{"compound": "VMgNaO4", "space_group": "Pc, monoclinic", "method": "r2SCAN", "bulk modulus [GPa]": 36}
{"compound": "low-temperature tetragonal Ti2MgO4", "method": "r2SCAN", "largest atomic moment [μB]": 0.66, "magnetisation [T]": 0.00}
{"compound": "NbLi4S2Cl3", "space_group": "P-6m2, hexagonal", "system": "start: r²SCAN", "method": "G0W0@r²SCAN", "least direct gap by G0W0 from r2SCAN [eV]": 1.90, "excess of the least direct gap over the band gap by G0W0 from r2SCAN [eV]": 0.24}
{"compound": "Cr2LiO4", "space_group": "Pmc21, orthorhombic", "method": "r2SCAN", "theoretical band gap [eV]": 0.00}
{"compound": "Co2La", "space_group": "R-3m, rhombohedral", "method": "PBE", "largest atomic moment [μB]": 1.07, "magnetisation [T]": 0.00, "size of the spin polarisation at Fermi level [%]": 0.0, "lead of parallel spins over the best other order [meV per magnetic atom]": -12}
{"compound": "Li2ThO3", "space_group": "Immm", "method": "r2SCAN", "energy of formation [eV/atom]": -2.89}
{"compound": "Nb2Co3Be12Ga2", "space_group": "R-3m", "method": "r2SCAN", "density [g/cm³]": 5.31, "energy above competing phases [meV/atom]": 89, "cohesive energy [eV/atom]": 4.29, "states at Fermi level [per eV per atom]": 0.50}
{"compound": "PbTlI3", "space_group": "R-3, rhombohedral", "method": "r2SCAN", "net moment [μB/atom]": 0.00}
{"compound": "Tl3Ho5", "space_group": "C2/m, monoclinic", "method": "linear response in PBEsol", "electron-phonon coupling λ": 0.76}
{"compound": "PdLi2Ge2", "space_group": "I41/amd, tetragonal", "method": "r2SCAN", "volume [Å³/atom]": 15.8}
{"compound": "RbAgZrTe3", "space_group": "P21/m", "method": "r²SCAN+rVV10", "energy of formation [eV/atom]": -0.95}
{"compound": "AuHf2", "space_group": "I4/mmm, tetragonal", "method": "r2SCAN", "bulk modulus [GPa]": 144}
{"compound": "MnBr2", "space_group": "Pnnm", "method": "r²SCAN+U", "volume [Å³/atom]": 27.1}
{"compound": "MnNaTe2", "space_group": "I212121, orthorhombic", "method": "r2SCAN", "largest atomic moment [μB]": 4.03, "magnetisation [T]": 0.00, "lead of parallel spins over the best other order [meV per magnetic atom]": -1.7}
{"compound": "Na2NiF5", "space_group": "Immm", "method": "r²SCAN+U", "energy of formation [eV/atom]": -2.48}
{"compound": "tetragonal Fe2B", "measured": "ordered moment 1.9 μB (tetragonal CuAl2-type, for Fe), saturation magnetisation 1.596 T (tetragonal, 293 K)", "method": "r2SCAN", "largest atomic moment [μB]": 2.45, "magnetisation [T]": 1.97, "size of the spin polarisation at Fermi level [%]": 58, "lead of parallel spins over the best other order [meV per magnetic atom]": 164.5}
{"compound": "RbLiO4", "space_group": "I-42d, tetragonal", "method": "r2SCAN", "energy of formation [eV/atom]": -0.91}
{"compound": "Mn2F7", "space_group": "P-1, triclinic", "method": "r²SCAN+rVV10", "energy of formation [eV/atom]": -2.73}
{"compound": "TiFeSiO5", "space_group": "Cc, monoclinic", "method": "r²SCAN+U", "energy of formation [eV/atom]": -2.77}
{"compound": "MgF2·3H2O", "space_group": "C2/m, monoclinic", "method": "GW (G0W0@r²SCAN)", "theoretical band gap [eV]": 10.20}
{"compound": "TiNa2Se3", "space_group": "C2/m, monoclinic", "method": "HSE06+D3", "theoretical least direct gap [eV]": 1.72, "density [g/cm³]": 4.39, "energy above competing phases [meV/atom]": -40}
{"compound": "CrInSe2", "space_group": "P63/mmc, hexagonal", "method": "r2SCAN", "remark": "the magnetic order is undecided", "net moment [μB/atom]": 0.76}
{"compound": "Cd3PCl3", "space_group": "Pm-3m, cubic", "measured": "Cd3PCl3 (phase not stated): optical gap 2.7 eV (UV-visible absorption)", "method": "GW (G0W0@r²SCAN)", "theoretical band gap [eV]": 0.95}
{"compound": "AgCrK4As2", "space_group": "Imm2, orthorhombic", "method": "r2SCAN", "largest atomic moment [μB]": 3.69, "magnetisation [T]": 0.00, "lead of parallel spins over the best other order [meV per magnetic atom]": -157}
{"compound": "Rb3SO4F", "space_group": "P-43m, cubic", "method": "r2SCAN", "theoretical least direct gap [eV]": 5.32}
{"compound": "V3MoO8", "space_group": "Cmmm", "method": "r2SCAN", "theoretical band gap [eV]": 0.00}
{"compound": "Re2Y5O12", "space_group": "C2/m, monoclinic", "method": "r2SCAN", "net moment [μB/atom]": 0.00}
{"compound": "FeCsO2", "space_group": "I-42d, tetragonal", "system": "transition: Néel", "method": "r²SCAN+U fit to orders", "Curie-Weiss temperature by the fit to orders [K]": -1461, "magnon bandwidth by the fit to orders [meV]": 139, "magnon speed by the fit to orders [km/s]": 44.4}
{"compound": "Sn2Au2Sr", "space_group": "P4/nmm, tetragonal", "method": "r2SCAN", "volume [Å³/atom]": 25.2}
{"compound": "alpha-TiNBr", "space_group": "Pmmn, orthorhombic", "measured": "volume 18.26 Å³/atom (diffraction)", "method": "r²SCAN+rVV10", "volume [Å³/atom]": 18.2}
{"compound": "Mg3Al3N5", "space_group": "R3m", "method": "HSE06", "volume [Å³/atom]": 11.1}
{"compound": "Eu2Zn2Sb2O", "space_group": "P-4m2", "method": "PBE", "density [g/cm³]": 7.11, "energy above competing phases [meV/atom]": 106, "cohesive energy [eV/atom]": 3.14, "states at Fermi level [per eV per atom]": 0.63}